{"formula": "WReS2Se2", "sg": "No. 187", "case": "external pressure of 4 GPa", "xc": "DFT (LDA)", "volume per atom [Å3/atom]": 17}
{"formula": "CdSnF6", "sg": "R-3", "case": "+4.5% biaxial strain in the (0001) plane", "xc": "DFT (PBE)", "volume per atom [Å3/atom]": 18, "experiment": "unstrained CdSnF6 (R-3): volume = 15.06 Å³/atom (diffraction)"}
{"formula": "cubic perovskite AlBiO3", "sg": "No. 221", "xc": "DFT (r2SCAN)", "volume per atom [Å3/atom]": 11}
{"formula": "HfNbCN", "sg": "No. 10", "xc": "DFT (r2SCAN)", "volume per atom [Å3/atom]": 11}
{"formula": "NiCuSe2S2", "sg": "No. 10", "case": "uniaxial [001] strain of +0.5%", "xc": "DFT (PBE)", "volume per atom [Å3/atom]": 18}
{"formula": "ilmenite-type LiTaO3", "sg": "R-3", "xc": "SevenNet-0 (machine-learned potential)", "volume per atom [Å3/atom]": 12, "experiment": "LiTaO3 (R3c): volume = 10.57 Å³/atom (293 K, diffraction)"}
{"formula": "scandium orthoniobate (ScNbO4)", "sg": "No. 26", "xc": "MACE-MPA-0 (machine-learned potential)", "volume per atom [Å3/atom]": 11}
{"formula": "SnGe7", "sg": "No. 215", "xc": "DFT (r2SCAN)", "volume per atom [Å3/atom]": 24}
{"formula": "Li2MgSnGe2", "sg": "R3m", "xc": "PET-OMat-S (machine-learned potential)", "volume per atom [Å3/atom]": 22}
{"formula": "Ga5AlP6", "sg": "No. 156", "xc": "GFN1-xTB (tight binding)", "volume per atom [Å3/atom]": 22}
{"formula": "Mo2GaC MAX phase", "sg": "P63/mmc", "case": "-2.4% biaxial strain in the (0001) plane", "xc": "DFT (PBEsol)", "volume per atom [Å3/atom]": 13}
{"formula": "HfZrMo4N6", "sg": "No. 156", "xc": "DFT (PBE)", "volume per atom [Å3/atom]": 11}
{"formula": "Ba2SrPbHf4O12", "sg": "No. 139", "case": "uniaxial [100] strain of -2.4%", "xc": "DFT (PBE)", "volume per atom [Å3/atom]": 14}
{"formula": "Cu2PBr", "sg": "P-6m2", "case": "at 4 GPa", "xc": "optB88-vdW", "volume per atom [Å3/atom]": 20}
{"formula": "Ca2TiVO6", "sg": "P4/mmm", "case": "at 1.5 GPa", "xc": "DFT (PBEsol)", "volume per atom [Å3/atom]": 11}
{"formula": "ytterbium (Yb)", "sg": "No. 225", "xc": "DFT (PBE)", "remark": "doubtful", "volume per atom [Å3/atom]": 35, "experiment": "Yb (P63/mmc): volume = 41.63 Å³/atom (diffraction)"}
{"formula": "aluminium antimonide (AlSb)", "xc": "DFT (PBE)", "volume per atom [Å3/atom]": 30, "experiment": "volume = 28.86 Å³/atom (diffraction)"}
{"formula": "Mo2W2Se5Te3", "sg": "No. 156", "xc": "rev-vdW-DF2", "volume per atom [Å3/atom]": 22}
{"formula": "B1 gallium mononitride", "xc": "r2SCAN+D3(BJ)", "volume per atom [Å3/atom]": 9, "experiment": "GaN (P63mc): volume = 11.52 Å³/atom (diffraction)"}
{"formula": "AuAg3In2", "sg": "P-6m2", "case": "at 4 GPa", "xc": "DFT (PBEsol)", "volume per atom [Å3/atom]": 18}
{"formula": "Tl3VSe4", "sg": "No. 217", "xc": "DFT (PBE)", "volume per atom [Å3/atom]": 31}
{"formula": "NaBiO2", "sg": "P63/mmc", "xc": "DFT (LDA)", "volume per atom [Å3/atom]": 19, "experiment": "NaBiO2 (C2/c): volume = 15.60 Å³/atom (diffraction)"}
{"formula": "Ag4C2N3F3", "sg": "No. 189", "xc": "PBE+D3(BJ)", "remark": "doubtful", "volume per atom [Å3/atom]": 15}
{"formula": "NbWMo2Se8", "sg": "P3m1", "case": "-3% biaxial strain in the (0001) plane", "xc": "PBE+D3(BJ)", "volume per atom [Å3/atom]": 19}
{"formula": "HfZr3O8", "sg": "No. 115", "case": "(100) plane strained biaxially by +0.75%", "xc": "PET-OMat-S (machine-learned potential)", "volume per atom [Å3/atom]": 12}
{"formula": "iron monoboride (FeB)", "sg": "No. 62", "case": "(010) plane strained biaxially by -1%", "xc": "PET-OMat-S (machine-learned potential)", "volume per atom [Å3/atom]": 8, "experiment": "unstrained FeB (Pnma): volume = 8.23 Å³/atom (300 K, diffraction)"}
{"formula": "Pd2GeSi", "sg": "No. 4", "case": "(001) plane strained biaxially by -2.4%", "xc": "PET-OMat-S (machine-learned potential)", "volume per atom [Å3/atom]": 16}
{"formula": "BST 50/50 (BaSrTi2O6)", "sg": "No. 38", "case": "uniaxial [001] strain of +0.75%", "xc": "PET-MAD-S 1.6 (machine-learned potential)", "volume per atom [Å3/atom]": 12}
{"formula": "Fe5Co3", "sg": "No. 229", "xc": "EAM (force field)", "volume per atom [Å3/atom]": 11}
{"formula": "FePt3Ni2", "sg": "P2/m", "case": "-0.8% biaxial strain in the (001) plane", "xc": "PET-OMat-S (machine-learned potential)", "volume per atom [Å3/atom]": 13}
{"formula": "Hf3ZrO8", "sg": "No. 115", "case": "(110) plane strained biaxially by +1%", "xc": "DFT (PBE)", "volume per atom [Å3/atom]": 11}
{"formula": "In6TeO12", "sg": "No. 148", "xc": "PBEsol+U", "volume per atom [Å3/atom]": 12}